| formula | space group | case | lab value | theory | remark | result |
|---|---|---|---|---|---|---|
| Zr₆Al₂BC | R3̄m, #166 | - | - | PET-OMat-S (machine-learned potential) | - | cell volume per atom 19.1 Å^3/atom |
| Ni₈CuAu₃ | P6̄m2, #187 | - | - | GGA-PBEsol | doubtful | net magnetic moment μ 0.26 μ_B/atom |
| ordered YSi₁.₂₅Ge₀.₇₅ | C2, #5 | - | - | optPBE-vdW | - | calculated bandgap 0.00 eV |
| Zn₃S₂Se | P6₃mc, #186 | P = 2 GPa | - | evGW0@r2SCAN | - | calculated minimum vertical band gap 3.333 eV |
| AuCuIn₂O₂Se₂ | P4̄m2, #115 | at the lattice parameters of AuCuBi₂O₂Se₂ | - | r²SCAN | - | calculated bandgap 0.00 eV |
| CsAgAu2Se2 | C2/m | +1.6% biaxial strain in the (001) plane | - | HSE | - | effective mass of electrons 0.39 m₀ |
| Hg2Zn5Te7 | I-4m2 | - | - | Stillinger-Weber (force field) | - | G_VRH 18.07 GPa; Hill-averaged Young's modulus 48.24 GPa; C11 77.22 GPa; C12 31.66 GPa; C13 38.39 GPa; C33 67.35 GPa |
| Rb₂Ga₂PbSn | P4mm, #99 | - | - | LDA | doubtful | reflectivity R(λ = 589 nm) 39.52 %; extinction coefficient at 589 nm 1.898 |
| MoO3-II | P21/m | -1.5% biaxial strain in the (001) plane, other dimensions held | MoO3 (orthorhombic alpha-MoO3, Pnma): smallest direct gap 3.2 eV (nanostructure, diffuse reflectance spectroscopy) | M06 | - | calculated minimum vertical band gap 4.837 eV; median of the energy distribution of optical transitions 8.187 eV |
| WMoS3Te | - | sheet, +3.2% biaxial strain in its plane | - | GGA-PBEsol | - | effective mass of electrons 0.37 m₀ |
| ordered Ge₁.₅Si₀.₅C | Imm2, #44 | - | - | r²SCAN | - | longest Si–neighbour distance in the first coordination sphere 2.339 Å |
| Nb4Mo2Si3Ge | Cm | - | - | r²SCAN | - | DOS within ~0.4 eV of EF 0.584 states/eV per atom; energy per atom referenced to the Amm2 atomic arrangement 1.389 meV/atom |